At the r2SCAN level, V₄N₃ [I4/mmm] shows a total magnetic moment per atom of 0.00 μB per atom.
At the r2SCAN level, Sc2CoNi3Si4 [P-4m2] shows a total magnetic moment per atom of 0.00 μB per atom.
According to r2SCAN, Ta₄W₃Cr [P4/mmm] has a total magnetic moment per atom of 0.09 μB per atom.
According to r2SCAN, K₃Na₂RhF₉ [C2/m] has a total magnetic moment per atom of 0.00 μB per atom.
At the r2SCAN level, MnPd₈In₂ [C2/m] shows a total magnetic moment per atom of 0.00 μB per atom.
According to r2SCAN+rVV10, Cu₂BrCl₃ [C2/m] has a total magnetic moment per atom of 0.00 μB per atom.
At the r2SCAN+rVV10 level, Pa₂CCl₂ [R-3m] shows a total magnetic moment per atom of 0.00 μB per atom.
At the r2SCAN level, Ni₅Ga [C2/m] shows a total magnetic moment per atom of 0.38 μB per atom.
According to r2SCAN+U, Cs₃LiPu₂Cl₉ [P-3m1] has a total magnetic moment per atom of 0.73 μB per atom.
According to r2SCAN, NbRuB [P-62m] has a total magnetic moment per atom of 0.04 μB per atom.
At the r2SCAN level, PuMg₂As₂ [P-3m1] shows a total magnetic moment per atom of 1.20 μB per atom.
At the r2SCAN level, GdNi₂Ir₃ [P6/mmm] shows a total magnetic moment per atom of 1.14 μB per atom.
At the r2SCAN+U+rVV10 level, Ti₂BrCl₃ [Pmn2₁] shows a total magnetic moment per atom of 0.00 μB per atom.
At the r2SCAN+U level, Ca₄MnO₅ [I4/m] shows a total magnetic moment per atom of 0.00 μB per atom.
At the r2SCAN level, cubic Cu₂O(SeO₃) shows a total magnetic moment per atom of 0.14 μB per atom. Experimentally, it has a net moment of 0.143 μB/atom (at 2 K, by SQUID magnetometry, on a single crystal).
At the r2SCAN+rVV10 level, Rb₂RhCl₄F₂ [C2/m] shows a total magnetic moment per atom of 0.11 μB per atom.
According to r2SCAN+U, TlLa₂NiO₆ [P2₁/c] has a total magnetic moment per atom of 0.10 μB per atom.
According to r2SCAN+rVV10, C₁₀H₁₈CuN₂O₈ [P2₁/c] has a total magnetic moment per atom of 0.00 μB per atom.
According to r2SCAN+U, Ra₂CrNbO₆ [Fm-3m] has a total magnetic moment per atom of 0.00 μB per atom.
According to r2SCAN, MnRhSi [P-62m] has a total magnetic moment per atom of 1.33 μB per atom.
At the r2SCAN+U+rVV10 level, FeTe₃O₇Cl [P2₁/c] shows a total magnetic moment per atom of 0.00 μB per atom.
At the r2SCAN+U level, ZnVP₂O₇ [P-1] shows a total magnetic moment per atom of 0.27 μB per atom.
At the r2SCAN level, Cu₃Zn₃Te₂O₁₂ [I2₁3] shows a total magnetic moment per atom of 0.00 μB per atom.
At the r2SCAN+rVV10 level, Cs₂PO₄ [P2₁/m] shows a total magnetic moment per atom of 0.14 μB per atom.